Ag3SbO4 [P-43n] by vdW-DF-cx → density of states within about 0.4 eV of the Fermi level 0.412 states/eV per atom
C8H8N18O8 [P-1], +2% biaxial strain in the (001) plane, other dimensions held by PBE0 → calculated smallest direct gap 3.787 eV
RbAlP [C2/m, no. 12] by DFT (LDA) → formation energy -0.55 eV/atom
YPd₂P₂ [P4/nmm, no. 129] by DFT-HSE06 → density of states within about 0.2 eV of the Fermi level 0.199 states/eV per atom
MgCd₃Zn₂O₆ [Cm, no. 8] by MACE-MPA-0 (machine-learned potential) → formation energy -1.54 eV/atom
chalcopyrite CdSnAs₂ by DFT-r2SCAN → formation energy -0.20 eV/atom [experimental value: formation enthalpy = -60.7 kJ/mol]
Ga₆AlBN₄As₄ [P1, no. 1] by B3LYP → calculated band gap 0.53 eV
Ru3CoCu6Al2 [Cm] by DFT-PBEsol → volume 12.2 Å³/atom
Mg₅Zr₄ [I4/mmm, no. 139], (110) biaxial strain, ε = +2% by DFT-HSE06 → density of states within about 0.2 eV of the Fermi level 0.474 states/eV per atom, energy relative to the unstrained cell 4.966 meV/atom, mean in-plane stress, positive in tension 1.676 GPa
Al₇P₂As₃N₂ [R3m, no. 160] by PET-OMat-S (machine-learned potential) → bulk modulus 84 GPa
Nb₇Mo [P4/mmm, no. 123], (110) biaxial strain, ε = +1.5% by DFT-HSE06 (remark: doubtful) → energy relative to the unstrained cell 4.530 meV/atom
CePt2Zn3 [P6/mmm], -2% biaxial strain in the (0001) plane by DFT-r2SCAN → volume 17.2 Å³/atom
Pd₄AgAu₂ [C2, no. 5], C2 ordering by DFT-r2SCAN → volume 16.0 Å³/atom
Cs₂BaO₂ [P1̄, no. 2] by DFT-r2SCAN → hole mass (harmonic mean over directions) 2.951 m_e
C₁₈H₁₀Cl₂O₂S₂ [P1̄, no. 2], at 1.5 gigapascals by DD-r2SCANH → calculated smallest direct gap 2.680 eV [experimental value: C18H10Cl2O2S2 (P-1) at ambient pressure: optical gap = 2.08 eV (295 K, optical spectroscopy)]
In₄N₃P [Cm, no. 8] by DFT-r2SCAN → shortest distance from P to its first shell of neighbours 2.441 Å, longest distance from P to its first shell of neighbours 2.473 Å
Ca₂BiNbO₆ [C2/m, no. 12], uniaxial ε_[010] = -3%, ε_⊥ = 0 by mBEEF → hole mass (harmonic mean over directions) 0.501 m_e
MnAu₂Ga [Fm3̄m, no. 225] by LDA+SOC → density of states within about 0.2 eV of the Fermi level 0.438 states/eV per atom, largest spin moment on one atom 3.658 μB, largest orbital moment on one atom, in size 0.015 μB
SrMgAg₂In₂ [P3̄m1, no. 164] by r2SCAN+SOC → volume 24.9 Å³/atom
orthorhombic MoF₆ by GW (G0W0@r2SCAN) → calculated smallest direct gap 7.609 eV
zincblende AlN, at 3 gigapascals by LAK → volume 10.4 Å³/atom [experimental value: AlN (P63mc) at ambient pressure: volume = 10.43 Å³/atom (diffraction)]
TaWMo₄CuIr [Pmm2, no. 25] by HISS → calculated band gap 0.00 eV
InGa6N4As3 [R3m], -0.5% biaxial strain in the (0001) plane by DFT-r2SCAN → density of states within about 0.4 eV of the Fermi level 0.093 states/eV per atom, energy relative to the unstrained cell 0.593 meV/atom, mean in-plane stress, positive in tension -1.086 GPa
Nb₃Co₄Ge₄ [Immm, no. 71] by PET-OMat-S (machine-learned potential) → shear modulus (Hill average) 85.15 GPa, Young's modulus (Hill average) 221.9 GPa, Poisson's ratio (Hill average) 0.303, longitudinal speed of sound in a polycrystal 5.911 km/s, transverse speed of sound in a polycrystal 3.144 km/s, elastic Debye temperature 432.9 K
BaSnCuSe₃ [P2₁/m, no. 11], (010) biaxial strain, ε = -2% by DFT-r2SCAN → lattice constant a 8.731 Å, lattice constant b 4.250 Å, lattice constant c 8.893 Å, density 5.821 g/cm³, mean distance to the nearest neighbour 2.691 Å, shortest distance from Se to its first shell of neighbours 2.407 Å
C9H5N [P-1] by TASK → calculated band gap 3.56 eV
TiSe₂ [R3m, no. 160] by HSE06+D3(BJ) → volume 20.6 Å³/atom [experimental value: TiSe2 (P-3m1): volume = 21.80 Å³/atom (diffraction)]
C₄H₁₂Br₆O₄Ta₂ [P1̄, no. 2] by HSE06+D3 → lattice constant a 6.647 Å, lattice constant b 7.257 Å, lattice constant c 9.511 Å, density 3.720 g/cm³, mean distance to the nearest neighbour 1.492 Å [experimental value: a = 6.51, b = 7.174, c = 9.206 Å (100 K, X-ray diffraction, on the paper's own axes)]
BaAl₂TiO₆ [R32, no. 155] by RPA@r2SCAN → formation energy -2.95 eV/atom
Sr2HgAsSb [Cmc21], +0.5% biaxial strain in the (001) plane by DFT-PBEsol → energy relative to the unstrained cell 0.317 meV/atom, mean in-plane stress, positive in tension 0.416 GPa
SnGe₃Se₃Te [Pm, no. 6], under biaxial strain of +2.4% in the (001) plane, other dimensions fixed by r2SCAN+rVV10 → calculated smallest direct gap 0.883 eV
NiGe₃S₂Te₂ [R3̄m, no. 166] by MACE-MPA-0 (machine-learned potential) (remark: without LO-TO splitting) → highest zone-center phonon 215 cm-1